GeSi₂O₆ in C222, #21 / SCAN / mean electron effective mass: 0.54 m_e
Pb₂ZrTiO₆ in Pmm2, #25, +4.5% biaxial strain in the (001) plane, other dimensions held / DFT-r2SCAN (remark: doubtful: the cells may differ in a second way, such as a distortion that only some of them made, so their differences needn't come from the stated change) / mean electron effective mass: 0.40 m_e
CuSn₄ in Ccce, #68 / r2SCAN+D3(BJ) / volume: 23.4 Å³/atom
PdAu₃Ag in P3m1, #156 / rev-vdW-DF2 / density of states within about 0.2 eV of the Fermi level: 0.327 states/eV per atom
RbPbIClBr in Pmmm, #47 / DFT-PBEsol / formation energy: -1.31 eV/atom
Lu2Ni21B6 in Fm-3m / DFT-PBE / volume: 10.3 Å³/atom
ordered Mg₀.₂₅Zn₀.₇₅S in P3m1, #156 / DFT-PBEsol / volume: 20.0 Å³/atom
LaCaAlTiO6 in F-43m / DFT-PBEsol / static dielectric constant: 91.5
InAlN2 in Pmn21, at 1.5 GPa / DFT-PBE / longest distance from In to its first shell of neighbours: 2.189 Å / change in volume: -0.964 %
α-quartz SiO2 in P3121, +1.5% biaxial strain in the (0001) plane / rigid-ion Morse (force field) / volume: 13.0 Å³/atom; vs observed: unstrained SiO2 (P3221): volume = 12.58 Å³/atom (298 K, diffraction)
InAlO₃ in Pm3̄m, #221 / PW91 / density of states within about 0.2 eV of the Fermi level: 0.222 states/eV per atom
GaAl₆P₇ in R3m, #160 / DFT-PBEsol / mean electron effective mass: 0.33 m_e
WPtS4 in P-6m2, at 1.5 GPa / optB88-vdW / volume: 18.6 Å³/atom
GaAlS₃ in R3̄, #148 / DFT-PBEsol / bulk modulus: 98 GPa
Ce₂CoO₄ in I4/mmm, #139 / DFT-PBE / volume: 12.8 Å³/atom
ordered Zr₀.₂₅Ti₀.₇₅O₂ in Cm, #8, +1.5% biaxial strain in the (010) plane / SevenNet-0+D3(BJ) (machine-learned potential) / energy relative to the unstrained cell: 4.188 meV/atom / mean in-plane stress, positive in tension: 3.478 GPa
FeCo₃ in Pmm2, #25 / DFT-PBEsol / lattice constant a: 2.467 Å / lattice constant b: 4.048 Å / lattice constant c: 4.269 Å / density: 9.061 g/cm³ / mean distance to the nearest neighbour: 2.457 Å / shortest distance from Co to its first shell of neighbours: 2.451 Å
Ba₂LaSbO₆ in R3̄, #148, +1% biaxial strain in the (0001) plane / DFT (LDA) / mean electron effective mass: 0.66 m_e
TaNbC2 in P-6m2, -2.4% biaxial strain in the (0001) plane, other dimensions held / DFT-PBE / density of states within about 0.2 eV of the Fermi level: 0.765 states/eV per atom / mean Fermi velocity: 3.572 10⁵ m/s / energy relative to the unstrained cell: 29.02 meV/atom / mean in-plane stress, positive in tension: -17.46 GPa
tetragonal LaOF / DFT-PBEsol (remark: without LO-TO splitting) / highest zone-center phonon frequency: 488 cm-1
Hf2Ti3N5 in I4/mmm, +2.25% uniaxial strain along [100] / PET-MAD-S 1.6 (machine-learned potential) / volume: 10.6 Å³/atom
ordered CrP₀.₅As₀.₅ in P6̄m2, #187 / PET-OMat-S (machine-learned potential) / volume: 15.0 Å³/atom
Se in Pbam / r2SCAN+rVV10 (remark: doubtful) / density of states within about 0.2 eV of the Fermi level: 0.405 states/eV per atom / mean Fermi velocity: 10.06 10⁵ m/s
CeO₂ in P4₂/mnm, #136 / CHGNet 0.3.0 (machine-learned potential) / energy relative to the fluorite structure: 96.49 meV/atom